Calculated properties

Compound & Symmetry & Case & experiment & Functional & Conduction band minimum below the vacuum level [eV] \\
\hline
zirconium(IV) selenide & P6_3mc, #186 & 2D sheet, 1-layer & ZrSe2 (P-3m1): electron affinity = 5.02 eV ((001) face, photoemission threshold minus known band gap) & r2SCAN+D3(BJ) & 5.13 \\
ordered GaP0.4Sb0.6 & R3m, #160 & (11-20) surface, thickness t = 8.3 Å & - & DFT (r2SCAN) & 3.98 \\
RbLiSe & P4/nmm, #129 & (100) surface, thickness t = 20.5 Å & - & DFT (PBEsol) & 1.82 \\
Cs2Se & Fdd2 & (010) surface, 9.6 Å film & - & DFT (PBEsol) & 1.01 \\
hexagonal boron nitride & - & 2D sheet, 3-layer-thick film & BN (cubic, F-43m): electron affinity = -0.3 eV & hybrid DFT (HSE06) & 0.91 \\
wurtsalt ZnZrN2 & P3m1, #156 & (11-20) surface, thickness t = 8.2 Å & - & DFT (PBEsol) & 2.32 \\
tetragonal CsAgCl2 & - & (100) surface, thickness t = 5.0 Å & - & HSEsol & 2.47 \\
tetragonal germanium oxide & - & (100) surface, thickness t = 6.6 Å & - & DFT (r2SCAN) & 5.87 \\
MgZn2O3 & C222_1, #20 & (110) surface, thickness t = 12.9 Å & - & DFT (r2SCAN) & 4.45 \\
SrAg2Te2 & P-3m1, #164 & (11-20) surface, thickness t = 9.3 Å & - & vdW-DF-C09 & 3.05 \\
SrZrPI & R3m, #160 & (11-20) surface, thickness t = 8.1 Å & - & DFT (PBEsol) & 2.30 \\
K4ZnSb2 & R-3m, #166 & (11-20) surface, thickness t = 5.9 Å & - & DFT (r2SCAN) & 1.27 \\